| Compound | Space group | System | Theory | Result |
|---|---|---|---|---|
| orthorhombic lanthanum scandium zirconium nitride La2ScZrN4 | Pmma, #51 | - | r²SCAN | crystal density 6.76 g/cm³; E_compound − E_competing phases 78 meV atom⁻¹; cohesive energy 6.33 eV per atom; DOS at the Fermi level 0.23 per eV per atom |
| rhombohedral barium hafnium antimonide BaHfSb2 | R-3m, #166 | elements: metals | r2SCAN+rVV10 | formation energy E_f of the most favorable swap defect between two different elements 2.87 eV |
| orthorhombic magnesium zinc oxide Mg2ZnO3 | Pnma, #62 | ion: Mn2+, site: Mg | a hybrid's calculation of manganese's light (HSE06 ΔSCF on r2SCAN+U's structure, scaled to measurement) | Mn²⁺ emission energy 1.68 eV |
| MgRe2N4 | Pnnm | (310) surface | r²SCAN | surface energy σ 2.1 J m-2 |
| orthorhombic Mg9 S2 Se5 Te2 | Pmn2_1, #31 | - | r²SCAN | bulk modulus B_0 48 GPa |
| rhombohedral zirconium boride ZrB(0001) slab | R-3m, #166 | - | r2SCAN+rVV10 | surface energy σ 2.0 J m-2 |
| cubic cobalt scandium aluminum oxide Co2ScAl3O8 | P4_332, #212 | - | r2SCAN+U | bulk modulus B_0 196 GPa |
| tetragonal Be1 Cu2 Ge1 Se4 | I-42m, #121 | - | r2SCAN+rVV10 | bulk modulus B_0 75 GPa |
| trigonal Al2 Ca1 La2 O9 Ti1 | P3c1, #158 | - | HSE | calculated smallest valence-to-conduction band separation at the same k-point 4.86 eV; calculated fundamental gap including spin–orbit effects 4.77 eV |
| monoclinic B4 C5 Ta6 | C2/m, #12 | - | r²SCAN | heat of formation -0.6 eV per atom |
| trigonal magnesium cobalt germanide Mg4Co7Ge | P-3m1, #164 | - | r²SCAN | crystal density 5.97 g/cm³; cohesive energy 3.69 eV per atom; DOS at the Fermi level 0.585 per eV per atom |
| orthorhombic barium strontium silicide BaSrSi4 | Pnma, #62 | - | HSE | calculated bandgap 1.2 eV |
| Cu3Cd2Al | P4132 | - | r²SCAN | crystal density 8.26 g/cm³; E_compound − E_competing phases 30 meV atom⁻¹; cohesive energy 3.01 eV per atom; DOS at the Fermi level 0.30 per eV per atom |
| hexagonal Cu3 S1 Se2 | P6_3/mmc, #194 | - | r2SCAN+rVV10 | heat of formation -0.2 eV per atom |
| orthorhombic Mn2FeRh4Sn intermetallic | Pmmn, #59 | - | r²SCAN | cell volume per atom 15 Å³/atom |
| rhombohedral silver gold tantalum oxide Ag16AuTa15O48(01-12) slab | R-3, #148 | - | r²SCAN | surface energy σ 1.0 J m-2 |